Task: estimate the PBE result for MgZnO<sub>2</sub> [P4/mmm, no. 123] (+4.5% [001]/[100] shear strain) (remark: doubtful).
Answer: hole effective mass (harmonic mean over directions) 0.761 m_0

Task: estimate the LDA result for Li [Fm-3m] (+2.4% biaxial strain in the (110) plane).
Answer: volume 19 A^3/atom
Experimentally, unstrained Li (Fm-3m) has a volume of 21.35 Å³/atom (diffraction).

Q: What does rSCAN give for BeZnSe2 [P3m1]?
A: The volume is 20 A^3/atom.

Task: estimate the TASK result for rock-salt CaSe [Fm-3m] (-1% biaxial strain in the (001) plane).
Answer: hole effective mass (harmonic mean over directions) 0.469 m_0

Task: estimate the PBE result for delta-AuSn [P6<sub>3</sub>/mmc, no. 194] ((11-20)-plane biaxial strain: +1.6%, cell clamped out of plane).
Answer: average DOS within approximately ±0.2 eV of the Fermi level 0.337 states/eV per atom, ⟨v<sub>F</sub>⟩ 11.39 10⁵ m/s and average in-plane stress (tensile positive) 2.375 GPa

Q: What does LDA give for BPSe4 [I-4]?
A: The bulk modulus B<sub>0</sub> is 35 GPa.

Q: What does PBEsol give for zinc aluminate spinel [Fd-3m, no. 227] (at 12 gigapascals) (remark: without LO-TO splitting)?
A: The highest optical phonon frequency at Γ is 808 cm-1.
Measurements on ZnAl2O4 (Fd-3m) at ambient pressure find a highest zone-centre phonon of 758 cm⁻¹ (single crystal, Raman).

Q: What does LDA give for beta′-MgAg?
A: The average DOS within approximately ±0.4 eV of the Fermi level is 0.276 states/eV per atom.